Crystal  Symmetry  Theory  Result  lab value
CuGaO2, doped with 10^20.45 cm⁻³ Mg and 10^20.5 cm⁻³ Ag, grown at 950 °C with anion share 1 and copper share 1  -  Ours   (r2SCAN)  log₁₀ of the free-hole density nh in cm⁻³ 19.93; log₁₀(solubility/cm⁻³) 21.46; chemical potential excess over saturation -0.119 eV  -
K2NiF4-type Cs2CdCl4  I4/mmm  r2SCAN  enthalpy of formation -1.94 eV per atom  formation enthalpy = -1326 kJ/mol (powder, 298.1 K, solution calorimetry)
rhombohedral BSe  R-3m  HSE06  calculated minimum direct energy gap 3.94 eV  -
trigonal intermetallic Ba2Ru  P-3m1  PBE  volume per atom 41.6 A^3/atom  -